First-principles data

AuSn (P63/mmc, #194), on the lattice of PtSn
functional: PW91
remark: without LO-TO splitting
highest zone-center phonon: 198 cm⁻¹

ordered Sn0.5Ge0.5O2 (Cmmm, #65), +1.2% uniaxial strain along [010]
functional: PBE+D3
remark: without LO-TO splitting
highest zone-center phonon: 726 cm⁻¹

Zr7Nb2 (P-6m2, #187)
functional: PET-MAD-S 1.6 (machine-learned potential)
remark: without LO-TO splitting
highest zone-center phonon: 197 cm⁻¹

CrRh3 (Pm-3m)
functional: SevenNet-0 (machine-learned potential)
remark: without LO-TO splitting
highest zone-center phonon: 218 cm⁻¹

AlBNAs (R3m, #160), -2.25% biaxial strain in the (10-10) plane
functional: PET-OMat-S (machine-learned potential)
remark: without LO-TO splitting
highest zone-center phonon: 861 cm⁻¹

HfPtSi (F-43m, #216)
functional: r2SCAN
remark: without LO-TO splitting
highest zone-center phonon: 262 cm⁻¹

Cd6Se5Te (R3, #146)
functional: MACE-MPA-0 (machine-learned potential)
remark: without LO-TO splitting
highest zone-center phonon: 167 cm⁻¹

In2GaSb3 (P3m1, #156)
functional: PBEsol
remark: without LO-TO splitting
highest zone-center phonon: 204 cm⁻¹

Ag2InScO4 (P-3m1, #164)
functional: MACE-MPA-0 (machine-learned potential)
remark: without LO-TO splitting
highest zone-center phonon: 588 cm⁻¹

Hg2SSe (Amm2)
functional: LDA
remark: doubtful: it relaxed to a cell whose proportions differ from the given one's by over 8%; without LO-TO splitting
highest zone-center phonon: 218 cm⁻¹

SnGe2S3 (Immm, #71)
functional: PBEsol
remark: without LO-TO splitting
highest zone-center phonon: 220 cm⁻¹

TiCoNiAl (Pmmm, #47)
functional: revPBE
remark: without LO-TO splitting
highest zone-center phonon: 340 cm⁻¹

alpha-quartz GeO2 (P3221), at 3 GPa
functional: rigid-ion Morse (force field)
remark: without LO-TO splitting
highest zone-center phonon: 1032 cm⁻¹
expt.: GeO2 (P3121) at ambient pressure: highest zone-centre phonon = 960 cm⁻¹ (Raman)

ordered Cd0.25Zn0.75S0.75Se0.25 (Cm, #8), +0.8% biaxial strain in the (001) plane
functional: PBE
remark: without LO-TO splitting
highest zone-center phonon: 302 cm⁻¹

NaCl-type manganese(II) telluride
functional: PET-OMat-S (machine-learned potential)
remark: not the ground state; without LO-TO splitting
highest zone-center phonon: 134 cm⁻¹
expt.: MnTe (F-43m): highest zone-centre phonon = 190 cm⁻¹ (film, 17 K, Raman scattering)

zinc blende indium(III) phosphide, +2% biaxial strain in the (001) plane, other dimensions held
functional: PBEsol
remark: without LO-TO splitting
highest zone-center phonon: 284 cm⁻¹
expt.: InP (F-43m): highest zone-centre phonon = 304 cm⁻¹ (at room temperature, by Raman scattering, on a single crystal)

ordered CdGe0.5Si0.5O3 (R3, #146)
functional: MACE-MPA-0 (machine-learned potential)
remark: without LO-TO splitting
highest zone-center phonon: 699 cm⁻¹

Ti5ZrN6 (P-3m1, #164)
functional: PET-OMat-S (machine-learned potential)
remark: without LO-TO splitting
highest zone-center phonon: 572 cm⁻¹

ordered Mg0.5Zn0.5Se (R3m, #160)
functional: PBE
remark: without LO-TO splitting
highest zone-center phonon: 283 cm⁻¹

K2S3 (Pnma)
functional: PET-OMAD-S (machine-learned potential)
remark: without LO-TO splitting
highest zone-center phonon: 430 cm⁻¹

CdZn4S5 (R3m)
functional: Stillinger-Weber (force field)
remark: without LO-TO splitting
highest zone-center phonon: 463 cm⁻¹

ordered Si0.5Ge0.5 (P21/m, #11), -2.4% biaxial strain in the (001) plane
functional: Tersoff (force field)
remark: without LO-TO splitting
highest zone-center phonon: 539 cm⁻¹
expt.: Si0.5Ge0.5 (diamond-type random alloy, Fd-3m): highest zone-centre phonon = 490 cm⁻¹ (film, 300 K, Raman scattering)

Ba2PbAs2 (Cmc21)
functional: MACE-MPA-0 (machine-learned potential)
remark: without LO-TO splitting
highest zone-center phonon: 144 cm⁻¹

ScAlN2 (P4/mmm), +1.6% biaxial strain in the (110) plane, other dimensions held
functional: MACE-MPA-0 (machine-learned potential)
remark: without LO-TO splitting
highest zone-center phonon: 517 cm⁻¹